Calculated properties

SnPd6GeSi (space group P-6); GGA-PBE; mean atomic volume: 15.9 Å3/atom
KNa2S3 (space group Amm2); GGA-PBE; mean atomic volume: 25.9 Å3/atom
Fe2NF2Cl (space group Pmmm); GGA-PBEsol (remark: not the ground state); mean atomic volume: 11.7 Å3/atom
tungsten mononitride (space group P63mc), +1.5% (0001) biaxial strain; PET-OMAD-S (machine-learned potential); mean atomic volume: 11.7 Å3/atom; vs expt.: unstrained WN (P-6m2): volume = 10.23 Å³/atom (diffraction)
B3 aluminum monophosphide; GGA-PBEsol; mean atomic volume: 20.4 Å3/atom
FeBaGe (space group Pnma); GGA-PBE; mean atomic volume: 26.7 Å3/atom
WZ indium monoarsenide; WC; mean atomic volume: 28.1 Å3/atom; vs expt.: InAs (F-43m): volume = 27.79 Å³/atom (diffraction)
W2TaTi (space group P-3m1); GGA-PBEsol; mean atomic volume: 16.1 Å3/atom